Simulation summary

r2SCAN run on cubic Rb₂AgBiF₆ (space group Fm3̄m) finished: formation energy = -2.5 eV per atom
LDA run on hexagonal NiSe₂ (nickel diselenide) (space group P6₃/mmc) (remark: doubtful: it includes the strain energy of another functional's geometry) finished: formation energy = -0.1 eV per atom [experiment: NiSe2 (Pa-3): formation enthalpy -108.78 kJ/mol]
r²SCAN+rVV10 run on trigonal HfZr₃S₆Se₂ (space group P3m1) finished: formation energy = -1.8 eV per atom
r²SCAN+D3(BJ) run on trigonal TeAsCl (space group P3m1) finished: formation energy = -0.4 eV per atom
r2SCAN run on tetragonal Ti₃Ru₂Cu (space group I4/mmm), I4/mmm order with 67% unlike pairs finished: formation energy = -0.6 eV per atom
PET-OMat-S (machine-learned potential) run on TaRuCoAl (space group Pmmm) finished: formation energy = -0.5 eV per atom
HSE06 run on trigonal PtCu₂Al₃ (space group P3̄m1) (remark: doubtful: it includes the strain energy of another functional's geometry) finished: formation energy = -0.6 eV per atom
LDA run on wolframite-type MgMoO4 (space group P2/c) finished: formation energy = -2.7 eV per atom [experiment: MgMoO4 (C2/m): formation enthalpy -1400 kJ/mol (298 K, Kubaschewski's thermochemical tables)]